First-principles data

compound	symmetry	system	functional	remark	result	expt.
tetragonal KMnCrSe2	#131	-	DFT-r2SCAN	-	enthalpy of formation -0.99 eV per atom	-
orthorhombic ZrMnAl	#38	-	DFT-r2SCAN	the magnetic order is undecided	net spin moment 0.38 μB/atom	-
hexagonal Ba2CuZn2As3	#194	-	DFT-HSE06	-	net spin moment 0.00 μB/atom	-
cubic ordered Cs0.5K0.5MgF3	#225	-	DFT-HSE06	-	calculated energy band gap 8.81 eV	-
cubic CuAu7	#229	-	DFT-r2SCAN	-	net spin moment 0.00 μB/atom	-
Pm2Ac3AsS3	P3m1	element: F	r2SCAN+rVV10	-	unsigned volume change on fluorine uptake, per atom taken up 1.8 Å³	-
LiGaSe2	Pna21	-	DFT-r2SCAN	-	volume per atom 23.4 Å^3/atom	volume = 22.98 Å³/atom (diffraction)
trigonal BeAl2O4	#164	-	PBE0	-	enthalpy of formation -3.04 eV per atom	BeAl2O4 (chrysoberyl, Pnma): formation enthalpy = -2300.8 kJ/mol (298.15 K)
orthorhombic CsYF4	#63	-	DFT-r2SCAN	-	enthalpy of formation -3.95 eV per atom	-
orthorhombic Cu2HgS2	#38	-	the learned potential PET-MAD, at its own relaxed structure and not DFT's	-	average atomic volume at the MLIP-relaxed geometry 19.13 Å^3/atom; formation energy E_f from a purely MLIP-based relaxation -0.170 eV per atom; energy above hull after MLIP-only relaxation 66 meV/atom	-
Cs3TaS4	P213	-	DFT-HSE06	-	calculated min. direct gap 4.02 eV; mass per unit volume 3.87 g cm⁻³; decomposition energy ΔEd (compound minus competing phases) 24 meV/atom	-
triclinic Li3Al2(PO4)3	#1	-	DFT-r2SCAN	-	mass per unit volume 2.44 g cm⁻³; decomposition energy ΔEd (compound minus competing phases) 64 meV/atom; cohesive energy of the solid 5.50 eV per atom	-
cubic SiO2	#199	-	DFT-HSE06	-	calculated energy band gap 7.65 eV	SiO2 (amorphous, fused silica): band gap = 9.0 eV (298 K)
monoclinic AgMnSeI	#9	-	DFT-r2SCAN	-	mass per unit volume 5.08 g cm⁻³; decomposition energy ΔEd (compound minus competing phases) 77 meV/atom; cohesive energy of the solid 3.02 eV per atom	-
tetragonal Tl3CrBrCl4	#140	-	r2SCAN+U+rVV10	-	enthalpy of formation -1.09 eV per atom	-
hexagonal CsTlO2	#194	-	DD-r2SCANH with spin-orbit coupling	-	calculated energy band gap 2.74 eV	-
monoclinic LiBaYSe3	#11	-	r2SCAN+rVV10	-	volume per atom 27.4 Å^3/atom	-
Ni2Be3Si	P-3m1	-	DFT-PBE	-	B0 172 GPa	-
tetragonal GdRu4Si4	#129	-	DFT-PBE	-	enthalpy of formation -0.69 eV per atom	-
orthorhombic UOs	#51	-	DFT-r2SCAN	-	net spin moment 0.00 μB/atom	-
rhombohedral Co3Hf3SbTe3	#160	-	DFT-HSE06	-	calculated min. direct gap 1.19 eV	-
hexagonal Ca2Sn	#194	-	the RPA on formation and cohesion (on PBEsol's orbitals)	from white Sn	formation energy in the random phase approximation -0.68 eV per atom	-
Cs3Au3Bi2	R-3m	-	DFT-r2SCAN	-	mass per unit volume 7.55 g cm⁻³; decomposition energy ΔEd (compound minus competing phases) -19 meV/atom; cohesive energy of the solid 2.59 eV per atom	-
triclinic OsSi4As3P	#1	-	DFT-r2SCAN	-	volume per atom 18.3 Å^3/atom	-